{"compound": "ScZnInO4", "space_group": "R3m", "method": "DFT (PBEsol)", "V/N [Å3/atom]": 12.6}
{"compound": "Co", "space_group": "Fm-3m", "method": "DFT (PBEsol)", "V/N [Å3/atom]": 10.4, "observed": "volume 11.13 Å³/atom (diffraction)"}
{"compound": "Zn5HgS4Se2", "space_group": "Cm", "method": "DFT (PBE)", "V/N [Å3/atom]": 22.7}
{"compound": "InTe", "space_group": "P-6m2", "method": "PET-MAD-S 1.6+D3(BJ) (machine-learned potential)", "V/N [Å3/atom]": 35.2, "observed": "InTe (Fm-3m): volume 29.22 Å³/atom (diffraction)"}
{"compound": "CuAgAl2Se4", "space_group": "I-4", "method": "PET-MAD-S 1.6+D3(BJ) (machine-learned potential)", "V/N [Å3/atom]": 22.7}
{"compound": "Ta3NbC4", "space_group": "C2/m", "method": "PET-MAD-S 1.6 (machine-learned potential)", "V/N [Å3/atom]": 11.1}
{"compound": "Ga2NAs", "space_group": "P3m1", "method": "MACE-MPA-0 (machine-learned potential)", "V/N [Å3/atom]": 17.3}
{"compound": "ferrite (Fe)", "method": "DFT (PBEsol)", "V/N [Å3/atom]": 10.8, "observed": "volume 11.73 Å³/atom (diffraction)"}